We ran MACE-MPA-0 (machine-learned potential) on NbAu5 (Cmmm) (remark: doubtful: it relaxed to a cell whose proportions differ from the given one's by over 8%; without LO-TO splitting) and found that its top zone-centre optical mode is 146 cm-1.

When CsMg4As3 (P4/mmm) is calculated with MACE-MPA-0 (machine-learned potential) (remark: without LO-TO splitting), the top zone-centre optical mode is 278 cm-1.

When CGe2Si5 (Pmm2) is calculated with PBEsol (remark: without LO-TO splitting), the top zone-centre optical mode is 552 cm-1.

When HgZnSSe (R3m) (-1.5% biaxial strain in the (0001) plane, other dimensions held) is calculated with optPBE-vdW (remark: without LO-TO splitting), the top zone-centre optical mode is 283 cm-1.

When titanium(IV) selenide (Pbcn) is calculated with PET-OMAD-S (machine-learned potential) (remark: without LO-TO splitting), the top zone-centre optical mode is 311 cm-1.

We ran PBEsol on KRb2CuO2 (I4/mmm) (remark: without LO-TO splitting) and found that its top zone-centre optical mode is 617 cm-1.

We ran PET-OMAD-S (machine-learned potential) on Mg2CdZnS4 (R3m) (remark: without LO-TO splitting) and found that its top zone-centre optical mode is 360 cm-1.

Measurements on unstrained AgAlO2 (3-layer polytype, R-3m) find a highest zone-centre phonon of 711 cm⁻¹ (powder, Raman). We ran PBEsol on silver aluminium oxide (P63/mmc) (-0.75% biaxial strain parallel to (11-20)) (remark: without LO-TO splitting) and found that its top zone-centre optical mode is 793 cm-1.

When LaScCu2O2Te2 (P4mm) is calculated with r2SCAN (remark: without LO-TO splitting), the top zone-centre optical mode is 451 cm-1.

We ran PBEsol on Mg2AgGaSe4 (I-42m) (remark: without LO-TO splitting) and found that its top zone-centre optical mode is 281 cm-1.

We ran HSE06 on Rb2CsRhF6 (Fm-3m) (remark: without LO-TO splitting) and found that its top zone-centre optical mode is 557 cm-1.

We ran PBEsol on In2Ga4AlSb7 (Imm2) (remark: without LO-TO splitting) and found that its top zone-centre optical mode is 319 cm-1.

When Ag2MgGeSe2Te2 (C2) (at the lattice parameters of Ag2CdGeSe2Te2) is calculated with PBEsol (remark: without LO-TO splitting), the top zone-centre optical mode is 262 cm-1.

When Pb2SnZnTe4 (Pm) is calculated with r2SCAN (remark: without LO-TO splitting), the top zone-centre optical mode is 190 cm-1.

In the lab, MgAl2O4 (cubic spinel, Fd-3m) shows a highest zone-centre phonon of 768 cm⁻¹ (single crystal, confocal Raman). We ran r2SCAN on magnesium aluminium oxide (Cmcm) (remark: without LO-TO splitting) and found that its top zone-centre optical mode is 807 cm-1.

When L12 Pt3Ni (Pm-3m) (+6.75% shear strain between [110] and [001]) is calculated with MACE-MPA-0 (machine-learned potential) (remark: without LO-TO splitting), the top zone-centre optical mode is 208 cm-1.

We ran MACE-MPA-0 (machine-learned potential) on MgCo2B2 (I4/mmm) (remark: without LO-TO splitting) and found that its top zone-centre optical mode is 518 cm-1.

We ran PBEsol on MgSc2GeO6 (R3) (at the lattice parameters of MgSc2SnO6) (remark: without LO-TO splitting) and found that its top zone-centre optical mode is 594 cm-1.

We ran vdW-DF-cx on KHBr2 (R-3m) (-3.6% uniaxial strain along [1-100], other dimensions held) (remark: without LO-TO splitting) and found that its top zone-centre optical mode is 1114 cm-1.

In experiments on unstrained Bi2Te3 (rhombohedral, R-3m), the highest zone-centre phonon is 133 cm⁻¹ (300 K, Raman). We ran r2SCAN+D3(BJ) on α-dibismuth tritelluride ([1-100] axis strained uniaxially by -2.4%) (remark: without LO-TO splitting) and found that its top zone-centre optical mode is 149 cm-1.

We ran r2SCAN on YTiGe (P4/nmm) (remark: without LO-TO splitting) and found that its top zone-centre optical mode is 275 cm-1.

We ran MACE-MPA-0 (machine-learned potential) on CrMo3Ru2 (R-3m) (remark: without LO-TO splitting) and found that its top zone-centre optical mode is 232 cm-1.

When magnesium carbodiimide (R-3m) ([11-20] axis strained uniaxially by -1%) is calculated with r2SCAN (remark: without LO-TO splitting), the top zone-centre optical mode is 2180 cm-1.

We ran PBEsol on HfTiCN (I41md) (remark: without LO-TO splitting) and found that its top zone-centre optical mode is 676 cm-1.

Measurements on unstrained Li2O (antifluorite, Fm-3m) find a highest zone-centre phonon of 520 cm⁻¹ (powder, Raman spectroscopy). We ran r2SCAN on anticotunnite dilithium oxide ((001) plane strained biaxially by +2.4%, remaining dimensions unchanged) (remark: without LO-TO splitting) and found that its top zone-centre optical mode is 665 cm-1.

We ran SevenNet-0 (machine-learned potential) on Cu2CdSiSTe3 (Cm) (remark: without LO-TO splitting) and found that its top zone-centre optical mode is 443 cm-1.

We ran r2SCAN on Ga5P3Sb2 (R3m) (-0.8% uniaxial strain along [11-20]) (remark: without LO-TO splitting) and found that its top zone-centre optical mode is 366 cm-1.

When Ti2Cu3 (C2/m) is calculated with PBEsol (remark: without LO-TO splitting), the top zone-centre optical mode is 298 cm-1.

We ran PET-OMAD-S (machine-learned potential) on Cu2ZnIn2Se3S2 (Cm) (remark: without LO-TO splitting) and found that its top zone-centre optical mode is 323 cm-1.

We ran r2SCAN on In3SbS2 (Immm) (under 0.5 GPa) (remark: without LO-TO splitting) and found that its top zone-centre optical mode is 193 cm-1.

We ran PBEsol on Hg2B (P-3m1) (remark: without LO-TO splitting) and found that its top zone-centre optical mode is 515 cm-1.

We ran PBEsol on ordered YTe0.5Se1.5 (P-4m2) (remark: without LO-TO splitting) and found that its top zone-centre optical mode is 206 cm-1.